{"compound": "B7 N6 P1", "space_group": "I-4m2, #119", "method": "SevenNet-l3i5 (machine-learned potential)", "V/N [A^3/atom]": 6.5}
{"compound": "Co3HgC", "space_group": "Pm-3m", "method": "DFT-PBE", "V/N [A^3/atom]": 11.4}
{"compound": "Al3 In2 N1 P4", "space_group": "R3m, #160", "system": "at 4 GPa", "method": "SevenNet-0 (machine-learned potential)", "V/N [A^3/atom]": 19.5}
{"compound": "NbMoS3Se", "space_group": "P3m1", "system": "+1% uniaxial strain along [1-100]", "method": "PBE+D3(BJ)", "V/N [A^3/atom]": 18.6}
{"compound": "Ba2 O6 Pb1 Zr1", "space_group": "P4/mmm, #123", "method": "DFT (LDA)", "V/N [A^3/atom]": 14.6}
{"compound": "Cd3Zn3S5Se", "space_group": "Pmm2", "system": "at 8 GPa", "method": "PET-MAD-S 1.6 (machine-learned potential)", "V/N [A^3/atom]": 17.3}
{"compound": "AgNiAsCl", "space_group": "R3m", "system": "at 20 GPa", "method": "PET-OMAD-S (machine-learned potential)", "V/N [A^3/atom]": 14.4}
{"compound": "Ag1 Ca1 P1", "space_group": "P-62m, #189", "system": "+1.5% [0001] uniaxial strain", "method": "PET-OMat-S (machine-learned potential)", "V/N [A^3/atom]": 20.4, "measured": "unstrained Ag1 Ca1 P1 (P-62m): volume 19.93 Å³/atom (diffraction)"}
{"compound": "Ag2 Cu7 Ni1 Pt2", "space_group": "Pmmm, #47", "system": "biaxially strained by -1.2% in the (001) plane", "method": "DFT-PBE", "V/N [A^3/atom]": 13.4}
{"compound": "TaNbCSi", "space_group": "R3m", "method": "DFT (LDA)", "V/N [A^3/atom]": 13.6}
{"compound": "Ba2 Cu1 O5 Tl1", "space_group": "P4/mmm, #123", "method": "DFT-PBE", "V/N [A^3/atom]": 16.0, "measured": "volume 15.71 Å³/atom (diffraction)"}
{"compound": "AlB7N8", "space_group": "Amm2", "method": "PBE+D3(BJ)", "V/N [A^3/atom]": 9.6}
{"compound": "Fe3 K2 O6 Rb3", "space_group": "I-42d, #122", "method": "PBE+U", "V/N [A^3/atom]": 20.0}
{"compound": "high quartz (silicon dioxide)", "system": "biaxially strained by +2% in the (0001) plane", "method": "DFT-PBE", "V/N [A^3/atom]": 14.2, "measured": "unstrained SiO2 (P6222): volume 13.23 Å³/atom (diffraction)"}
{"compound": "CaPd5", "space_group": "P6/mmm", "system": "+1.6% biaxial strain in the (0001) plane", "method": "DFT-r2SCAN", "V/N [A^3/atom]": 18.3, "measured": "unstrained CaPd5 (P6/mmm): volume 16.15 Å³/atom (diffraction)"}
{"compound": "alpha-trisilicon tetranitride", "system": "biaxially strained by -1.6% in the (0001) plane", "method": "GFN1-xTB (tight binding)", "V/N [A^3/atom]": 11.2, "measured": "unstrained Si3N4 (P31c): volume 10.49 Å³/atom (diffraction)"}
{"compound": "Cd2 La1 N4 Ta1", "space_group": "I-4m2, #119", "system": "at 3 GPa", "method": "MACE-MPA-0 (machine-learned potential)", "V/N [A^3/atom]": 14.0}
{"compound": "wurtzite zinc telluride", "space_group": "P63mc, #186", "method": "Stillinger-Weber (force field)", "V/N [A^3/atom]": 28.4, "measured": "volume 27.59 Å³/atom (diffraction)"}
{"compound": "Au1 Bi1 Se2", "space_group": "P3m1, #156", "method": "MACE-MPA-0 (machine-learned potential)", "V/N [A^3/atom]": 32.9}
{"compound": "KZnBi", "space_group": "P4/nmm", "method": "DFT (LDA)", "V/N [A^3/atom]": 28.1}
{"compound": "Cd1 O2 Sn1", "space_group": "P4mm, #99", "system": "at 4.5 GPa", "method": "CHGNet 0.3.0+D3(BJ) (machine-learned potential)", "V/N [A^3/atom]": 14.2}
{"compound": "Mo1 Nb1 Si2", "space_group": "R-3m, #166", "method": "DFT-r2SCAN", "V/N [A^3/atom]": 16.2}
{"compound": "Ge2 N4 Si1", "space_group": "P21/m, #11", "method": "MACE-MPA-0 (machine-learned potential)", "V/N [A^3/atom]": 11.9}
{"compound": "C1 Nb1 Zr1", "space_group": "P3m1, #156", "method": "DFT-PBEsol", "V/N [A^3/atom]": 15.1}